MgO; r2SCAN+D4; calculated electronic band gap: 5.6 eV; vs expt.: band gap 7.5 eV (rocksalt, approximate value)
monoclinic Si13C3 in Pm, neutral V_Si (site 4 of 13), 32-atom host supercell, Si-rich regime; PET-OMat-S (machine-learned potential); E_form: 1.5 eV
α-CdSO4 in Pmn21; PBE+D3 (remark: doubtful: it includes the strain energy of another functional's geometry); formation enthalpy: -1.4 eV per atom; vs expt.: formation enthalpy -933.2 kJ/mol (powder, standard thermochemical table)
CdSe, thin (110)-oriented layer, thickness of about 9 Å, with substitution of the outermost Se by Te; PW91; E_vac − E_CBM: 3.8 eV
trigonal Mg2CdZnS4 in P3m1; SevenNet-0+D3(BJ) (machine-learned potential); elastic stiffness coefficient c44: 16.51 GPa
tetragonal TiGeSb in P4/nmm, (100) face, film thickness 3.7 Å; GGA-PBE (remark: doubtful: it includes the strain energy of another functional's geometry); surface formation energy: 1.0 J/m2
tetragonal MgCd4Se2Te3 in I-4m2; GGA-PBEsol; lattice parameter a: 4.490 angstrom; unit-cell edge length c: 31.06 angstrom; mass per unit volume: 5.382 g cm⁻³; nearest-neighbor distance averaged over all atoms: 2.712 angstrom; minimum interatomic distance: 2.597 angstrom
rhombohedral NiFe in R-3m, (11-20) face, film thickness 6.3 Å; GGA-PBE; calculated electronic band gap: 0.0 eV
monoclinic Zr3Ta4C7 in C2/m; PET-OMat-S (machine-learned potential); Hill shear modulus: 184.3 GPa; modulus of elasticity (Hill average): 449.4 GPa; Voigt-Reuss-Hill Poisson ratio ν_VRH: 0.219
CuAu-ordered Ga2PAs in P-4m2, Sb substituting for As, 1 in 8; GGA-PBEsol; lattice parameter a: 3.940 angstrom; unit-cell edge length c: 5.580 angstrom; average nearest-neighbor distance at the 4-coordinate dopant site: 2.569 angstrom; change in average atomic volume: 1.546 %
rhombohedral PbZnSe2 in R3m; MS2 (remark: doubtful: it includes the strain energy of another functional's geometry); formation enthalpy: -0.4 eV per atom
orthorhombic TiSi in Cmmm, neutral V_Ti, 32 atoms/cell; GGA-PBEsol; density of states within about 0.4 eV of the Fermi energy: 0.636 states/eV per atom
tetragonal ZrTaC2 in P4/mmm; GGA-PBEsol; density of states within about 0.2 eV of the Fermi energy: 0.285 states/eV per atom; average Fermi velocity: 7.440 10⁵ m/s
rhombohedral AlBSb2 in R3m, Ge_B, on 1 of 7 sublattice sites; r²SCAN; ΔE_sub: -0.8 eV
orthorhombic Hf4CN in Cmmm, (100) face, film thickness 11.4 Å; SevenNet-l3i5 (machine-learned potential); surface formation energy: 1.5 J/m2
GaSb, Pb_Ga, on 1 of 16 sublattice sites; GGA-PBEsol; lattice parameter a: 6.171 angstrom; average nearest-neighbor distance at the 4-coordinate dopant site: 2.892 angstrom; change in average atomic volume: 2.797 %